Simulation summary

When hercynite (ferrous aluminate) is calculated with r2SCAN, the calculated least direct gap is 0.78 eV.
When K₂CuGa₃Se₆ (potassium copper gallium selenide) [C2/c] is calculated with revTPSS, the calculated least direct gap is 1.34 eV.
When Li₂ZnSnSe₄ (lithium zinc tin selenide) [Pc] (with r2SCAN cell and atomic positions) is calculated with G0W0@r2SCAN, the calculated least direct gap is 3.11 eV. In the lab, it shows a band gap of 1.87 eV (monoclinic).
We ran r2SCAN+rVV10, corrected for spin-orbit coupling on CdI2-type MgI2 [P-3m1] and found that its calculated least direct gap is 4.13 eV.
When Pb₂Nb₂O₃(SeO₃)₄ [C2/c] is calculated with HSEsol, the calculated least direct gap is 3.88 eV.
When aluminium arsenide is calculated with HSE06+D3, the calculated least direct gap is 3.16 eV. In experiments on it, the smallest direct gap is 3.0 eV (approximate).
We ran r2SCAN0 on sulvanite copper niobium selenide and found that its calculated least direct gap is 3.64 eV. Experimentally, it has a smallest direct gap of 2.45 eV (powder, optical absorption).
When K₂AgIn₃Se₆ (potassium silver indium selenide) [C2/c] is calculated with r2SCANh, the calculated least direct gap is 2.16 eV.
When ScSI [Pmmn] is calculated with HSE06, the calculated least direct gap is 2.92 eV.
When cubic zinc monosulfide is calculated with BLYP, the calculated least direct gap is 1.75 eV. As measured, ZnS (F-43m) has a band gap of 3.8 eV (cubic, single crystal).
When Ag₂GeS₃ [Cmc2₁] is calculated with r2SCAN0, the calculated least direct gap is 2.90 eV. Experiment gives Ag2GeS3 (Cmc21) a smallest direct gap of 2.13 eV (powder, UV-vis diffuse reflectance).
When iron monoxide [Fm3̄m] (geometry: r2SCAN+U) is calculated with r2SCAN0, the calculated least direct gap is 3.76 eV.
When tin hexaselenohypodiphosphate [P2₁/c] is calculated with r2SCAN+D4, the calculated least direct gap is 1.60 eV. Experimentally, it has a band gap of 1.73 eV (single crystal).
When double perovskite Ca₂AlTaO₆ is calculated with PBE0, the calculated least direct gap is 6.77 eV.
We ran RPBE on rutile-type cobaltous fluoride and found that its calculated least direct gap is 0.84 eV.
When olivine lithium iron(II) phosphate (geometry: r2SCAN+U) is calculated with r2SCAN0, the calculated least direct gap is 5.39 eV.
We ran MS2 on SnF4 [I4/mmm] and found that its calculated least direct gap is 3.93 eV.